* PtTe2 (P-3m1), Zn substituting for Pt, 1 in 9: r2SCAN+SOC ΔE_sub 0.84 eV
* Ti8N3O2 (C2/m, monoclinic): vdW-DF2 (remark: doubtful: it includes the strain energy of another functional's geometry) E_f -1.60 eV atom⁻¹
* BaGd2PdO5 (P4/mbm, tetragonal), (101) surface, thickness t = 6.5 Å: HSE06 ionization potential (IP) 4.79 eV
* PdZrMoSe6 (Cm, monoclinic), nanosheet, number of layers: 1: r2SCAN (remark: doubtful: it includes the strain energy of another functional's geometry) E_f -0.73 eV atom⁻¹
* cubic BaNbO3: PBEsol+DMFT maximum long-time d-shell magnetic moment in the paramagnetic phase 0.205 Bohr magnetons, maximum short-time (τ = 0) d-shell moment 1.489 Bohr magnetons
* K6O2Se (P-31m, trigonal), (11-20) surface, thickness t = 3.4 Å: HSE06 theoretical bandgap energy 1.64 eV
* Rh4Co (C2/m), (001) surface, 11.2 Å film: r2SCAN theoretical bandgap energy 0.00 eV
* InAl2Ga3Se5S (Cm): PET-OMAD-S+D3(BJ) (machine-learned potential) E_f -0.57 eV atom⁻¹
* Ti3Ir (Immm, orthorhombic), neutral Ti_Ir, in the titanium-rich limit, using a cell of 36 atoms: PBEsol formation energy E_f 0.33 eV
* Mg2HfZn3 (P4/mmm, tetragonal): PBEsol bulk modulus 73 GPa
* InBiO2 (P6_3/mmc, hexagonal), (10-10) surface, thickness t = 11.6 Å: HISS theoretical bandgap energy 0.00 eV
* RuIr8 (I4/mmm, tetragonal), (110) surface, thickness t = 17.2 Å: PBEsol surface energy σ 3.25 J/m^2
* Ga6PAs4Sb (Pmm2), Si substituting for As (site 3 of 4), 1 in 8: MACE-MPA-0+D3(BJ) (machine-learned potential) ΔE_sub 1.08 eV
* Ti3WGeSi7 (P2), neutral Ge-on-Si antisite (site 7 of 7), 36-atom cell, from the pure elements: SevenNet-l3i5 (machine-learned potential) formation energy E_f 0.39 eV
* rhombohedral Sb2Te3 (R-3m), Hg substituting for Sb, 1 in 14: r2SCAN+rVV10 ΔE_sub 0.34 eV
* CaMn2Bi2 (P-3m1): rSCAN largest local magnetic moment (spin contribution) 4.264 Bohr magnetons [experiment: ordered moment = 3.85 μB (trigonal CaAl2Si2-type, for Mn, neutron diffraction)]
* KClF6 (R-3, rhombohedral): r2SCAN (remark: doubtful) effective mass of electrons 3.07 m_0
* YSc4Ir5 (P4/mmm, tetragonal), (110) surface, thickness t = 9.1 Å: N12 work function 3.67 eV
* Cu2Sn3 (P63/mmc), (0001) surface, 18.8 Å film: PBEsol surface energy σ 0.71 J/m^2
* FeNi5Ga2 (I4/mmm, tetragonal), (100) surface, thickness t = 9.2 Å: HSE06 electronic DOS in a window of about ±0.2 eV centered on the Fermi energy 0.219 states/eV per atom, largest local magnetic moment (spin contribution) 3.501 Bohr magnetons
* Ta2W2SSe7 (P3m1, trigonal): r2SCAN+D3(BJ) a-axis length 3.354 angstrom, cell parameter along the c axis 25.80 angstrom
* Pd6SiSb2 (P-62m), (10-10) surface, 12.1 Å film: r2SCAN electronic DOS in a window of about ±0.2 eV centered on the Fermi energy 0.211 states/eV per atom
* Ta3WRu2 (P4/mmm), (101) surface, 12.0 Å film: HSE06 theoretical bandgap energy 0.00 eV
* Al8P5Sb3 (Amm2, orthorhombic), Ge_P (site 1 of 4), 1 out of 20: HSE06 ΔE_sub 2.05 eV
* L12 AuAg3: HSE06 theoretical bandgap energy 0.00 eV
* polar orthorhombic HfO2 (Pca2_1, orthorhombic), Si_O (3-fold site), 1 out of 16: HSE06 theoretical largest gap near E_F 2.728 eV, theoretical energy of the lowest unoccupied state relative to the highest occupied state 2.728 eV [experiment: undoped HfO2 (phase not stated): band gap = 5.6 eV]
* Zr6MnS2 (P31m, trigonal): LDA electronic DOS in a window of about ±0.4 eV centered on the Fermi energy 0.837 states/eV per atom, spin polarisation of the electronic states near the Fermi level -1.47 %, largest local magnetic moment (spin contribution) 0.606 Bohr magnetons
* TaNb4 (I4/m, tetragonal), Ti_Ta, 1 out of 5: HSEsol electronic DOS in a window of about ±0.4 eV centered on the Fermi energy 1.137 states/eV per atom
* Ba2CaSeO6 (Fm-3m), (110) surface, 11.5 Å film: HSE06 theoretical bandgap energy 3.37 eV
* Nb2Rh9Zn (P4/mmm, tetragonal), neutral Zn_Nb, 48-atom supercell, referenced to the pure elements: PET-OMat-S (machine-learned potential) formation energy E_f 1.73 eV
* CaAu2Al (P6_3/mmc, hexagonal), Hf_Ca, 1 out of 8: r2SCAN electronic DOS in a window of about ±0.4 eV centered on the Fermi energy 0.364 states/eV per atom
* Y5Bi4Te (I4/m, tetragonal), (110) surface, thickness t = 13.9 Å: PBEsol surface energy σ 0.88 J/m^2